| Compound | Space group | Theory | Result | experiment |
|---|---|---|---|---|
| rock-salt ZrN | Fm-3m | GGA-PBEsol | density of states within about 0.2 eV of the Fermi level 0.329 states/eV per atom; mean Fermi velocity 10.30 10⁵ m/s; shear modulus (Hill average) 159.6 GPa; Young's modulus (Hill average) 400.0 GPa; elastic constant C12 110.5 GPa; elastic constant C44 121.0 GPa | shear modulus = 153 GPa (rock salt, average shear modulus), Young's modulus = 510 GPa (fcc), C12 = 88 GPa (295 K, neutron scattering), C44 = 138 GPa (295 K, neutron scattering) |
| GaAlNAs | P3m1 | GGA-PBE | density of states within about 0.2 eV of the Fermi level 0.080 states/eV per atom | - |